When Hf5 N6 Ti1 (space group P3̄m1) is calculated with GGA-PBE, the bulk modulus is 260 GPa.

We ran GGA-PBEsol on an Al dopant on a Ge site (Al_Ge) (site 1 of 2) in Ge1 N4 Si2 (space group Pm) (1 of 4 replaced) and found that its substitution energy is -1.00 eV.

We ran optB88-vdW on a freestanding sheet of tetragonal FeTe (2-layer slab) and found that its work function is 4.41 eV. Measurements on FeTe (P4/nmm) find a work function of 4.43 eV (film, 10 layers, (001) face, UPS).

When a (112̄0)-oriented As1 Ga2 P1 surface (space group P3m1) (slab thickness = 7.8 Å) is calculated with revPBE, the surface energy is 0.44 J/m2.

We ran PBE+D3(BJ) on a freestanding sheet of Ga1 In1 S2 (space group R3m) (1-layer) (remark: doubtful) and found that its electron affinity is 4.24 eV.

When a (010)-oriented Hg1 Mg2 O4 Zn1 surface (space group Amm2) (slab thickness = 4.0 Å) is calculated with r²SCAN (remark: doubtful: the cells may differ in a second way, such as a distortion that only some of them made, so their differences needn't come from the stated change), the work function is 4.85 eV.

When a (001)-oriented scheelite-type AgO₄I surface (slab thickness = 11.7 Å) is calculated with GGA-PBE (remark: doubtful), the work function is 7.08 eV.

When Mg5 O6 Zn1 (space group Cmmm) is calculated with SevenNet-0 (machine-learned potential), the volume is 9.7 Å³/atom.

We ran SevenNet-0+D3(BJ) (machine-learned potential) on In8 N1 O11 (space group P1) (dopants on mutually distant sites) (remark: doubtful: the cells may differ in a second way, such as a distortion that only some of them made, so their differences needn't come from the stated change) and found that its interaction energy of the pair (negative for attraction) is 0.480 eV.

We ran r²SCAN on Ta2Nb2MoWP6 (space group Amm2) and found that its mean distance from W to its 6 nearest neighbours is 2.475 Å.

We ran GGA-PBEsol on Cd4 Se3 Te1 (space group Pm3̄m) and found that its volume is 23.6 Å³/atom.

When a Zn dopant on an Al site (Zn_Al) in Al2 Th1 (space group Fd3̄m) (1 of 16 replaced) is calculated with PET-OMat-S (machine-learned potential), the substitution energy is 0.15 eV.